DFT results

Calculations on WSSe (P-6m2) (+0.5% biaxial strain in the (0001) plane) with GLLB-SC yield a m_e* of 0.41 m_e. With r2SCAN, we obtain for monoclinic PbVO3 (P2_1/m, monoclinic) a bulk elastic modulus of 53 GPa. Calculations on trigonal InGa2Al3As6 (P3m1, trigonal) (+0.8% [11-20] uniaxial strain) with r²SCAN+D3(BJ) yield a calculated bandgap energy of 0.95 eV. With PBEsol, we obtain for Ru3AgCu4 (Cm) (on the lattice of Co3AgCu4) an average DOS within approximately ±0.2 eV of the Fermi level of 0.887 states/eV per atom. With rVV10, we obtain for Zr4Ta4TeSe3 (I4mm) a bulk elastic modulus of 67 GPa. Calculations on α-TeO2 (P4_12_12, tetragonal) (-2% [001] uniaxial strain) with TM yield a V/N of 14.2 A^3/atom. Measurements on unstrained TeO2 (P41212) find a volume of 14.66 Å³/atom (diffraction). Calculations on trigonal Co6NiTa2Ti2 (P3m1, trigonal) with r2SCAN yield a formation energy from the elements of -0.06 eV atom⁻¹. With PBEsol, we obtain for tetragonal Ta2CoSi2 (P4/mbm, tetragonal) a calculated bandgap energy of 0.00 eV. Calculations on Bi2TeI (R-3m) (-2.4% biaxial strain in the (0001) plane) with LDA yield a V/N of 35.2 A^3/atom. Calculations on tetragonal AuSnSb (P4/nmm, tetragonal) with RPA@r²SCAN yield an E − E(F-43m ordering) of 17.29 meV per atom. With r2SCAN, we obtain for rhombohedral CaTiH4 (R-3m, rhombohedral) a lowest optical-branch frequency at the BZ center (negative for an imaginary mode) of 172.3 cm⁻¹. Calculations on orthorhombic Nb3SiC (Cmcm, orthorhombic) with r2SCAN yield a lattice parameter a of 3.336 Å, a unit-cell edge length b of 10.41 Å, a c of 8.288 Å, a volumetric mass density of 7.360 g/cm3 and an average nearest-neighbor distance of 2.271 Å.